Computed values

| compound | space group | case | expt. | method | remark | volume [Å³ per atom] |
|---|---|---|---|---|---|---|
| triclinic Ag2 S1 Se3 Si1 Zn1 | P1, #1 | - | - | r2SCAN | - | 23.1 |
| trigonal ordered NaTaSe1.5S0.5 | P3m1, #156 | (0001) in-plane biaxial strain of +1% | - | HSE06 | - | 19.6 |
| ramsdellite-type TiO2 | - | uniaxial strain ε = +3% along [010] | unstrained TiO2 (Pnma): volume 11.43 Å³/atom (diffraction) | GFN1-xTB (tight binding) | - | 10.0 |
| TiGe3 | Cmcm | - | - | PBEsol | - | 16.4 |
| monoclinic Al2 Co1 Sr1 | P2_1/m, #11 | - | - | HSE06 | - | 20.6 |
| orthorhombic In2 Ir1 | Fddd, #70 | (001) in-plane biaxial strain of -3% | - | HSE06 | - | 19.1 |
| rhombohedral Bi1 In1 S3 | R3m, #160 | - | - | SCAN+rVV10 | - | 24.0 |
| tetragonal In1 Mn3 Pd4 | I4/mmm, #139 | - | - | PBEsol | not the ground state | 15.0 |
| trigonal Au1 Ni3 Sn2 | P3m1, #156 | - | - | MACE-MPA-0 (machine-learned potential) | - | 17.0 |
| monoclinic ordered In0.25Ga0.75Te0.5Se0.5 | Cm, #8 | uniaxial strain ε = -2% along [010] | - | PET-OMat-S+D3(BJ) (machine-learned potential) | - | 28.2 |
| rhombohedral Ni4 Ti3 | R-3, #148 | under 3 GPa | Ni4 Ti3 (R-3) at ambient pressure: volume 13.03 Å³/atom (293 K, diffraction) | MACE-MPA-0 (machine-learned potential) | - | 13.0 |
| Pb2BiNbO6 | C2/m | - | - | PBEsol | - | 14.8 |
| tetragonal ordered Hf0.5Ti0.5NH | P4mm, #99 | - | - | LDA | - | 10.0 |
| orthorhombic Ge1 Sc4 Se3 | Pmmm, #47 | - | - | r2SCAN | - | 20.7 |
| L12 Fe3Ga | Pm-3m, #221 | uniaxial strain ε = -1.5% along [111] | unstrained Fe3Ga (Pm-3m): volume 12.45 Å³/atom (diffraction) | PBEsol | - | 11.5 |
| D019 Ti3In | P63/mmc | - | - | PBEsol | - | 17.4 |
| ZrTi3Co2Ni2Ge4 | Pm | - | - | r2SCAN | - | 14.1 |
| orthorhombic C10H4F2O2Te | Pnma, #62 | - | - | HSE06+D3 | - | 12.5 |
| monoclinic C6 N12 O16 | P2_1/c, #14 | under 3 GPa | C6 N12 O16 (P21/c) at ambient pressure: volume 12.14 Å³/atom (298 K, diffraction) | PET-OMAD-S+D3(BJ) (machine-learned potential) | - | 10.3 |
| rhombohedral ordered Cs0.25Rb0.75GdO2 | R-3m, #166 | - | - | PBEsol | - | 17.6 |
| orthorhombic Cu1 Mo1 | Pmma, #51 | - | - | PBEsol | - | 13.4 |
| rhombohedral Ge1 Mo3 Nb3 Pb1 | R3, #146 | - | - | r²SCAN+rVV10 | - | 16.9 |
| rhombohedral Br1 C1 N1 | R3m, #160 | - | - | HSE06+D3 | - | 23.9 |
| tetragonal Br5 Cl1 Ge1 Rb2 | I4mm, #107 | (001) in-plane biaxial strain of +1.6% | - | r2SCAN | - | 32.4 |